Simulation summary

According to rev-vdW-DF2, a sheet of germanium(II) iodide (P-3m1, no. 164) (4L) has a computed minimum direct energy gap of 2.062 eV.
In experiments on Bi2Te2Se (R-3m), the band gap is 0.3 eV (n-type). At the HSE06 level, the (010) surface of Bi2Te2Se (P21/m) (8.7 Å film) shows a computed minimum direct energy gap of 1.215 eV.
According to HISS, the (010) Ag2SiSeTe2 surface (Cmc21, no. 36) (11.1-Å-thick slab) has a computed minimum direct energy gap of 1.956 eV.
According to r2SCAN, the (001) BiTeS surface (C2/m, no. 12) (16.9-Å-thick slab) has a computed minimum direct energy gap of 0.415 eV.
According to HSE06, the (10-10) facet of Ca-Bi compound CaBi (P63/mmc, no. 194) (8.4-Å-thick slab) (remark: doubtful) has a computed minimum direct energy gap of 0.915 eV.
At the AM05 level, the (001) facet of Cs2AgCl (cesium silver chloride) (Cmcm, no. 63) (9.8-Å-thick slab) shows a computed minimum direct energy gap of 0.275 eV.
Experimentally, bulk CuScO2 (3-layer polytype, R-3m) has an optical gap of 3.88 eV (powder, UV-vis absorption spectra). According to r²SCAN+D3(BJ)-ATM, the (11-20) 3R-CuScO2 surface (4.8-Å-thick slab) has a computed minimum direct energy gap of 2.382 eV.
According to LDA, the (11-20) surface of K3Cl2I (P-3m1) (4.6 Å film) has a computed minimum direct energy gap of 3.768 eV.
At the HSE12s level, a sheet of astatine (Cmce, no. 64) (3L) shows a computed minimum direct energy gap of 1.609 eV.
According to HISS, the (11-20) Al4InAs4Sb surface (R3m, no. 160) (4.1-Å-thick slab) has a computed minimum direct energy gap of 2.780 eV.
According to HISS+SOC, SrTeO4 (P2/c) has a computed minimum direct energy gap of 4.865 eV and a directional harmonic mean hole mass ⟨1/mh*⟩⁻¹ of 2.463 m₀.
According to HSE12, the (110) SrPS4 surface (P-1, no. 2) (10.8-Å-thick slab) has a computed minimum direct energy gap of 3.909 eV.
According to HSE06, the (110) HgAg2GeS2Se2 surface (Fmm2, no. 42) (11.5-Å-thick slab) has a computed minimum direct energy gap of 1.765 eV.
According to r2SCAN, the (10-10) facet of K-Pb-Bi compound KPbBi (P63mc, no. 186) (4.0-Å-thick slab) has a computed minimum direct energy gap of 0.440 eV.
According to HSE06, the (010) surface of Rb2TiBr4I2 (C2/m) (3.7 Å film) has a computed minimum direct energy gap of 2.520 eV.
According to PBEsol, a (010) film of IrAsTe (about 12 Å thick) has a computed minimum direct energy gap of 0.666 eV.
At the SG4 level, the (010) facet of Cs2AuCuSe2 (cesium gold copper selenide) (C2/m, no. 12) (10.8-Å-thick slab) shows a computed minimum direct energy gap of 1.049 eV.
According to r2SCAN, the (100) Rb2PBr5 surface (I4mm, no. 107) (11.6-Å-thick slab) has a computed minimum direct energy gap of 2.603 eV.
At the HSE06 level, the (010) ZnCd2SeTe2 surface (Cmc21, no. 36) (3.8-Å-thick slab) shows a computed minimum direct energy gap of 2.696 eV.
According to HSE06, the (010) SrSbS2I surface (P21/m, no. 11) (7.9-Å-thick slab) has a computed minimum direct energy gap of 2.658 eV.
At the HSEsol+SOC level, the (110) surface of Zr2Pt2GaBi (I-42d) (8.9 Å film) (remark: doubtful: the gap is so narrow that the bands may be crossed or inverted) shows a computed minimum direct energy gap of 0.197 eV.
At the HISS+SOC level, the (100) facet of SrLaAgSe3 (strontium lanthanum silver selenide) (P21/m, no. 11) (15.3-Å-thick slab) shows a computed minimum direct energy gap of 2.398 eV.
According to N12-SX, the (11-20) surface of HgSbP (P3m1) (3.8 Å film) has a computed minimum direct energy gap of 1.382 eV.
Experimentally, GaP0.5As0.5 (alloy, F-43m) has a smallest direct gap of 2.04 eV (polycrystal, 1e+17 carriers per cm³, 300 K, electroreflectance). At the MS-B86bl level, the (010) ordered GaP0.5As0.5 surface (P21/m, no. 11) (17.6-Å-thick slab) shows a computed minimum direct energy gap of 0.990 eV.